Calculated properties

With PET-MAD-S 1.6 (machine-learned potential), we obtain for hexagonal YNbCN (P-6m2) (remark: without LO-TO splitting) a top optical phonon of 658 cm-1.

Calculations on tetragonal FePd2Al3 (P4/mmm) with r²SCAN (remark: without LO-TO splitting) yield a top optical phonon of 394 cm-1.

With rVV10, we obtain for tetragonal CS2 (P42/mnm) (pressurized to 6 GPa) (remark: without LO-TO splitting) a top optical phonon of 1489 cm-1. Measurements on CS2 (Cmce) at ambient pressure find a highest zone-centre phonon of 1530 cm⁻¹ (ATR infrared).

With GGA-PBEsol, we obtain for hexagonal Ti3Cu2In3 (P-62m) (remark: without LO-TO splitting) a top optical phonon of 237 cm-1.

With vdW-DF-C09, we obtain for MgCdCl2 (P63/mmc) (remark: without LO-TO splitting) a top optical phonon of 413 cm-1.

With SevenNet-0 (machine-learned potential), we obtain for orthorhombic FeSc2Si2 (Immm) (remark: without LO-TO splitting) a top optical phonon of 405 cm-1.

Calculations on LiAgIn2Se4 (I-4) with MACE-MPA-0 (machine-learned potential) (remark: without LO-TO splitting) yield a top optical phonon of 309 cm-1.

Calculations on monoclinic C10H10Cl4N2Pt (C2/m) (pressurized to 1.5 GPa) with rVV10 (remark: without LO-TO splitting) yield a top optical phonon of 3164 cm-1.

With SevenNet-l3i5 (machine-learned potential), we obtain for CuZrF6 (P-31c) (remark: without LO-TO splitting) a top optical phonon of 591 cm-1.

Calculations on orthorhombic Pt5Al (Cmmm) with PET-OMat-S (machine-learned potential) (remark: without LO-TO splitting) yield a top optical phonon of 241 cm-1.

Calculations on cubic Mo4Cr3WMn4Mg4 (P-43m) with SevenNet-l3i5 (machine-learned potential) (remark: without LO-TO splitting) yield a top optical phonon of 277 cm-1.

Calculations on tetragonal CoCu2Al3 (P4/mmm) with SevenNet-0 (machine-learned potential) (remark: doubtful: it relaxed to a cell whose proportions differ from the given one's by over 8%; without LO-TO splitting) yield a top optical phonon of 305 cm-1.